When Ru (ruthenium metal) (at 2 GPa) is calculated with EAM (force field) (remark: without LO-TO splitting), the highest zone-center phonon is 315 cm⁻¹. When BaSrHfNbO$_{6}$ (space group No. 47) is calculated with SevenNet-0 (machine-learned potential) (remark: without LO-TO splitting), the highest zone-center phonon is 675 cm⁻¹. When LiBSe$_{2}$ (space group No. 156) (+3% biaxial strain in the (0001) plane) is calculated with GGA-PBE (remark: without LO-TO splitting), the highest zone-center phonon is 742 cm⁻¹. We ran Stillinger-Weber (force field) on Hg$_{3}$S$_{2}$Te (space group No. 156) (remark: without LO-TO splitting) and found that its highest zone-center phonon is 338 cm⁻¹. When rock-salt SrSe (space group Fm-3m) is calculated with PBE+D3(BJ) (remark: without LO-TO splitting), the highest zone-center phonon is 138 cm⁻¹. When SrSe (Fm-3m) is measured, the zone-centre TO phonon is 141 cm⁻¹. When SnMoS4 (space group P-6m2) (+1.5% biaxial strain in the (0001) plane, other dimensions held) is calculated with LDA (remark: without LO-TO splitting), the highest zone-center phonon is 416 cm⁻¹. We ran PET-OMat-S (machine-learned potential) on SbGa3Al2N6 (space group Cm) (remark: without LO-TO splitting) and found that its highest zone-center phonon is 728 cm⁻¹. We ran PET-OMat-S (machine-learned potential) on rock salt tantalum monocarbide (space group No. 225) (-1% biaxial strain in the (001) plane) (remark: without LO-TO splitting) and found that its highest zone-center phonon is 552 cm⁻¹. We ran MACE-MPA-0 (machine-learned potential) on ScAl$_{3}$O$_{6}$ (space group No. 146) (remark: without LO-TO splitting) and found that its highest zone-center phonon is 704 cm⁻¹. We ran r²SCAN on InP (indium(III) phosphide) (remark: without LO-TO splitting) and found that its highest zone-center phonon is 295 cm⁻¹. In the lab, it shows a highest zone-centre phonon of 306.9 cm⁻¹ (zinc blende (B3), confocal micro-Raman). We ran PET-OMAD-S+D3(BJ) (machine-learned potential) on Mg$_{6}$S$_{2}$Se$_{3}$Te (space group No. 156) (remark: without LO-TO splitting) and found that its highest zone-center phonon is 378 cm⁻¹. We ran GGA-PBEsol on Si$_{3}$P$_{4}$ (space group No. 159) (remark: without LO-TO splitting) and found that its highest zone-center phonon is 523 cm⁻¹. As measured, Si3P4 (P-43m) has a highest zone-centre phonon of 494 cm⁻¹ (nanostructure, infrared absorption). We ran GGA-PBEsol on HfSnO$_{4}$ (space group No. 65) (remark: without LO-TO splitting) and found that its highest zone-center phonon is 762 cm⁻¹. When a sheet of HfZrAs2I2 is calculated with PET-OMat-S (machine-learned potential) (remark: without LO-TO splitting), the highest zone-center phonon is 212 cm⁻¹. When InAlSb$_{2}$ (space group No. 156) is calculated with PET-OMat-S (machine-learned potential) (remark: without LO-TO splitting), the highest zone-center phonon is 289 cm⁻¹. We ran MACE-MPA-0 (machine-learned potential) on B$_{3}$Al$_{2}$As$_{5}$ (space group No. 5) (remark: without LO-TO splitting) and found that its highest zone-center phonon is 404 cm⁻¹. We ran GGA-PBE on rock salt lanthanum monoxide (remark: without LO-TO splitting) and found that its highest zone-center phonon is 325 cm⁻¹. We ran PET-OMat-S (machine-learned potential) on CrMoN3F3 (space group Cm) (remark: without LO-TO splitting) and found that its highest zone-center phonon is 903 cm⁻¹. When TiW (space group No. 65) is calculated with EAM (force field) (remark: without LO-TO splitting), the highest zone-center phonon is 285 cm⁻¹. We ran GGA-PBEsol on LiCrRu$_{2}$ (space group No. 225) (remark: without LO-TO splitting) and found that its highest zone-center phonon is 525 cm⁻¹. We ran PET-OMat-S (machine-learned potential) on Ti$_{2}$Co$_{2}$GeSi (space group No. 174) (remark: without LO-TO splitting) and found that its highest zone-center phonon is 421 cm⁻¹. When wurtzite gallium antimonide (space group No. 186) is calculated with GGA-PBE (remark: without LO-TO splitting), the highest zone-center phonon is 213 cm⁻¹. When GaSb (F-43m) is measured, the highest zone-centre phonon is 226 cm⁻¹ (by Raman scattering, on a bulk sample). We ran GGA-PBE on Ba2SrHf3O9 (space group P4/mmm) (remark: without LO-TO splitting) and found that its highest zone-center phonon is 752 cm⁻¹. We ran SevenNet-l3i5 (machine-learned potential) on Ta$_{2}$VCN$_{2}$ (space group No. 156) (remark: without LO-TO splitting) and found that its highest zone-center phonon is 782 cm⁻¹. We ran SevenNet-0 (machine-learned potential) on VMo$_{2}$NiSi$_{2}$ (space group No. 51) (remark: without LO-TO splitting) and found that its highest zone-center phonon is 457 cm⁻¹. We ran PET-MAD-S 1.6 (machine-learned potential) on CuAu-ordered copper indium diselenide (remark: without LO-TO splitting) and found that its highest zone-center phonon is 205 cm⁻¹. As measured, CuInSe2 (I-42d) has a highest zone-centre phonon of 212 cm⁻¹ (unpolarised far-infrared reflectivity). We ran MACE-MPA-0 (machine-learned potential) on Cu2InGaO4 (space group P-3m1) (+2.4% biaxial strain in the (0001) plane) (remark: without LO-TO splitting) and found that its highest zone-center phonon is 651 cm⁻¹. We ran GGA-PBE on CdZnTe$_{2}$ (space group No. 115) (remark: without LO-TO splitting) and found that its highest zone-center phonon is 160 cm⁻¹. When SiGeO4 (space group Cmmm) (+3% uniaxial strain along [001], other dimensions held) is calculated with GGA-PBE (remark: without LO-TO splitting), the highest zone-center phonon is 813 cm⁻¹. When Ba$_{2}$SrTi$_{3}$O$_{9}$ (space group No. 65) is calculated with rigid-ion Morse (force field) (remark: without LO-TO splitting), the highest zone-center phonon is 694 cm⁻¹. When Ga$_{2}$NSb (space group No. 156) is calculated with GGA-PBE (remark: without LO-TO splitting), the highest zone-center phonon is 500 cm⁻¹. When orthorhombic tridymite (silicon dioxide) (space group No. 20) (-2% biaxial strain in the (001) plane) is calculated with BKS (force field) (remark: without LO-TO splitting), the highest zone-center phonon is 1258 cm⁻¹. In the lab, unstrained SiO2 (rutile (stishovite), P42/mnm) shows a highest zone-centre phonon of 967 cm⁻¹ (Raman scattering).